Computed values

formula & space group & case & method & volume [Å3/atom] & observed \\
\hline
CsCuNiF6 & Imma, No. 74 & - & DFT (r2SCAN) & 14.6 & - \\
RbLuF4 & P4/mmm, No. 123 & - & DFT-PBE & 16.3 & - \\
LiYF4 & Cmcm, No. 63 & - & DFT-PBE & 14.0 & LiYF4 (I41/a): volume = 11.93 Å³/atom (diffraction) \\
ScRhP & P-62m, No. 189 & - & DFT (r2SCAN) & 15.1 & - \\
RbLiSn2 & Fd-3m & - & DFT-PBE & 36.7 & - \\
KC9 & R-3m, No. 166 & - & r2SCAN+rVV10 & 12.4 & - \\
Fe2O(AsO4) & I41md, No. 109 & - & DFT (r2SCAN) & 12.1 & - \\
Mn2O(PO4) & C2/c, No. 15 & - & r2SCAN+U & 11.5 & - \\
BeV4O8 & F-43m, No. 216 & - & r2SCAN+U & 9.9 & - \\
CdMoTeO6 & P-421m, No. 113 & - & DFT-PBE & 15.0 & volume = 14.07 Å³/atom (293 K, diffraction) \\
Y2CdO4 & Fd-3m & - & DFT-PBE & 15.8 & - \\
Pb2Fe5O10 & C2/m, No. 12 & - & DFT (r2SCAN) & 12.0 & - \\
TlCdO2Cl & C2/m, No. 12 & - & hybrid DFT (HSE06) & 19.1 & - \\
CdC6I2 & R-3m & - & r2SCAN+rVV10 & 18.5 & - \\
Tl4CaTe3 & I4/mcm, No. 140 & - & r2SCAN+rVV10 & 31.8 & - \\
Sr2UTe3 & C2/m, No. 12 & - & DFT-PBE & 35.0 & - \\
Li4Pt2PbSi & I-42d, No. 122 & no spin & DFT (r2SCAN) & 14.7 & - \\
Ti4VS5 & P-6m2 & - & DFT (r2SCAN) & 14.8 & - \\
Ca3CoB & P4/nmm & - & DFT (r2SCAN) & 26.5 & - \\
TaO & Pm-3m & no spin & DFT-PBE & 12.6 & TaO (Fm-3m): volume = 10.81 Å³/atom (diffraction) \\
Sr2HgNi2O5 & P-3m1, No. 164 & - & r2SCAN+U & 15.9 & - \\
Ge2TeSe & R3m, No. 160 & - & r2SCAN+rVV10 & 25.0 & - \\
Sr2Co2GaC & Immm, No. 71 & - & DFT (r2SCAN) & 20.0 & - \\
K2Ca3Ge8 & C2/m, No. 12 & - & DFT (r2SCAN) & 28.1 & - \\